Simulation summary

At the PBE+D3(BJ) level, tetragonal BaSnF4 (biaxial ε∥ = -0.8%, (001) plane) shows a m$_e$* of 0.64 m_0.
According to PBE, cubic perovskite TiSrO$_3$ (at a pressure of 3 GPa) has a m$_e$* of 0.55 m_0. As measured, TiSrO3 (Pm-3m) has an electron mass of 1.5 mₑ (a cyclotron mass, at a low temperature, by quantum oscillations, on electron-doped single crystals).
According to PBEsol, Ga$_3$In$_2$YSc$_3$N$_9$ (P31m, #157) has a m$_e$* of 0.56 m_0.
According to LAK, TaBaSbO$_6$ (F-43m, #216) has a m$_e$* of 0.36 m_0.
At the PBEsol level, Mg4S2TeSe (P-4m2) shows a m$_e$* of 0.25 m_0.
At the GLLB-SC level, GaScO$_3$ (C2/m, #12) (-3% [100] uniaxial strain) shows a m$_e$* of 0.47 m_0.
At the r2SCAN level, a two-dimensional (2D) nanosheet of MoSe$_2$ (biaxial in-plane strain ε = +2.25%) shows a m$_e$* of 0.44 m_0.
At the PBE+D3(BJ) level, In3GaSe2S2 (P3m1) (+3% biaxial strain in the (0001) plane) (remark: doubtful: the gap is so narrow that the bands may be inverted) shows a m$_e$* of 0.23 m_0.
According to r2SCAN, Ba2SnTiO6 (Amm2) has a m$_e$* of 0.45 m_0.
According to LDA (VWN), TiSiC$_2$ (R3m, #160) (remark: doubtful) has a m$_e$* of 0.79 m_0.
At the LDA level, Al$_2$S$_3$ (R-3c, #167) shows a m$_e$* of 0.44 m_0.
At the PBE level, Li4AgCl5 (R-3m) (-1% uniaxial strain along [11-20]) shows a m$_e$* of 0.72 m_0.